DFT results

* PbSiO4 (Pmn21): DFT-LDA volume 11 Å³ per atom
* InGa2ScO6 (Cm): GGA-PBEsol volume 12 Å³ per atom
* MgLa2TiO6 (P21/c): SevenNet-0 (machine-learned potential) volume 13 Å³ per atom; vs measured: volume = 12.10 Å³/atom (diffraction)
* ordered Ba3Si0.5Ge0.5O5 (I-42m): GGA-PBE volume 18 Å³ per atom
* Ag2As2S3Te3 (Cm): GGA-PBE volume 31 Å³ per atom
* TaW (Cmm2): GGA-PBEsol volume 17 Å³ per atom
* fcc gold: TPSS volume 17 Å³ per atom; vs measured: volume = 16.88 Å³/atom (293 K, diffraction)
* AlInO3 (R3c): GGA-PBE volume 11 Å³ per atom
* Sc4CdPb (P-6m2): GGA-PBEsol volume 22 Å³ per atom
* CoNiAl2 (P21): MEAM (force field) volume 12 Å³ per atom
* ZnSn3O4 (I4mm): PBE+D3(BJ) volume 17 Å³ per atom
* ordered Nb0.5Ta0.5VO4 (Pm): GGA-PBE volume 11 Å³ per atom